Calculated properties

La4O (Pm-3m)
functional: HISS
remark: without LO-TO splitting
top optical phonon: 232 cm-1

luzonite (Cu3AsS4)
functional: DFT-r2SCAN
remark: without LO-TO splitting
top optical phonon: 331 cm-1

ZnCa3O4 (Cmmm), uniaxial strain ε = -1.6% along [001]
functional: DFT-r2SCAN
remark: without LO-TO splitting
top optical phonon: 532 cm-1

CuAuCaGe2 (I-4m2)
functional: DFT-HSE06
remark: without LO-TO splitting
top optical phonon: 248 cm-1

AgLaSi (I4_1md), under biaxial strain of -1.2% in the (001) plane
functional: PET-MAD-S 1.6 (machine-learned potential)
remark: without LO-TO splitting
top optical phonon: 300 cm-1

ScAlO3 (P2_1/m)
functional: DFT-r2SCAN
remark: without LO-TO splitting
top optical phonon: 859 cm-1

4H-SiC (P63mc), at 5 GPa
functional: DFT-r2SCAN
remark: without LO-TO splitting
top optical phonon: 949 cm-1
measured: SiC (3-layer polytype, F-43m) at ambient pressure: highest zone-centre phonon 795 cm⁻¹ (Raman)

ZnAgKS2 (P2/c)
functional: SevenNet-l3i5 (machine-learned potential)
remark: without LO-TO splitting
top optical phonon: 309 cm-1